Calculated properties

When a freestanding sheet of Cr1 Ge2 Mo1 Te6 is calculated with HSE06 hybrid DFT, the largest local spin magnetic moment μ_spin is 3.483 Bohr magnetons. We ran WC on the A-Gd2O3(0001) surface (6.0-Å-thick slab) and found that its largest local spin magnetic moment μ_spin is 6.887 Bohr magnetons. We ran DFT (PBEsol) on rhombohedral Ge17 Sb1 Si15 Sn3 (#160) (remark: doubtful) and found that its largest local spin magnetic moment μ_spin is 0.013 Bohr magnetons. When the tetragonal Nb1 O4 V1(110) surface (#109) (9.4-Å-thick slab) is calculated with HSE06 hybrid DFT, the largest local spin magnetic moment μ_spin is 1.450 Bohr magnetons. We ran HSE06 hybrid DFT on a freestanding sheet of As2 Br2 Ta1 V1 and found that its largest local spin magnetic moment μ_spin is 1.687 Bohr magnetons. When rhombohedral Cr1 Na1 Se2 (#166) is calculated with DFT-LDA, the largest local spin magnetic moment μ_spin is 3.370 Bohr magnetons. Experiment gives it an ordered moment of 2.36 μB (for Cr, powder neutron diffraction). When Mo substituting for In in rhombohedral Al1 In1 O3 (#155) (1/8 substitution) is calculated with DFT (PBEsol) (remark: doubtful), the largest local spin magnetic moment μ_spin is 2.360 Bohr magnetons. When a freestanding sheet of monoclinic Br6 Gd1 Y1 (#5) (2-layer slab) is calculated with PBE+D3(BJ), the largest local spin magnetic moment μ_spin is 6.765 Bohr magnetons. When the cubic Fe3 Ge1(111) surface (#221) (6.2-Å-thick slab) is calculated with DFT (PBEsol), the largest local spin magnetic moment μ_spin is 2.312 Bohr magnetons. We ran RPBE on hexagonal Co3 Ge2 Hf3 Si1 (#174) (remark: doubtful) and found that its largest local spin magnetic moment μ_spin is 0.252 Bohr magnetons. We ran DFT-LDA on rhombohedral Cr1 Si1 Te3 (#148) and found that its largest local spin magnetic moment μ_spin is 3.455 Bohr magnetons. As measured, it has an ordered moment of 2.8 μB (rhombohedral van der Waals layered, single crystal, for Cr, 2 K, isothermal magnetization). When CoGa2O4 (I41/amd) is calculated with PBE+U, the largest local spin magnetic moment μ_spin is 2.618 Bohr magnetons. When tetragonal ordered W0.5Mo0.5VO5 (#81) is calculated with DFT (PBEsol), the largest local spin magnetic moment μ_spin is 0.582 Bohr magnetons. When a freestanding sheet of orthorhombic Cl1 Fe1 O1 (#59) (1-layer slab) is calculated with r2SCAN meta-GGA (remark: not the ground state), the largest local spin magnetic moment μ_spin is 3.816 Bohr magnetons. We ran HSEsol on rhombohedral Co1 La1 O3 (#167) (remark: doubtful) and found that its largest local spin magnetic moment μ_spin is 1.999 Bohr magnetons. When Ga substituting for Mg in wurtzite MgTe (P63mc) (1 in 18) is calculated with mBJ, the largest local spin magnetic moment μ_spin is 0.255 Bohr magnetons. We ran r2SCAN meta-GGA on rhombohedral Li2 Mn1 O8 V3 (#146) and found that its largest local spin magnetic moment μ_spin is 4.263 Bohr magnetons. We ran HSEsol on a freestanding sheet of ordered CrOBr0.5Cl0.5 and found that its largest local spin magnetic moment μ_spin is 2.460 Bohr magnetons. When NaMnSb (P4/nmm) is calculated with vdW-DF2, the largest local spin magnetic moment μ_spin is 3.834 Bohr magnetons. In experiments on NaMnSb (P4/nmm), the ordered moment is 4.08 μB (PbFCl type, for Mn, extrapolated to 0 K). We ran DFT-LDA on a freestanding sheet of rhombohedral Ag2 Cl6 Re1 (#148) (1-layer slab) and found that its largest local spin magnetic moment μ_spin is 2.052 Bohr magnetons. When cubic Ba2 Ni1 O6 W1 (#225) is calculated with PBEsol+U, the largest local spin magnetic moment μ_spin is 1.731 Bohr magnetons. Experiment gives it an ordered moment of 2.3 μB (perovskite, for Ni, neutron diffraction). When cubic Cs2 Cu1 F6 (#225) is calculated with DFT (PBE), the largest local spin magnetic moment μ_spin is 0.487 Bohr magnetons. When a neutral Na self-interstitial in trigonal Na1 S1 (#157) (36-atom host supercell) is calculated with rSCAN, the largest local spin magnetic moment μ_spin is 0.051 Bohr magnetons. When the monoclinic Co1 F4 Li1(010) surface (#14) (9.6-Å-thick slab) is calculated with r2SCAN+rVV10 (remark: not the ground state), the largest local spin magnetic moment μ_spin is 3.052 Bohr magnetons.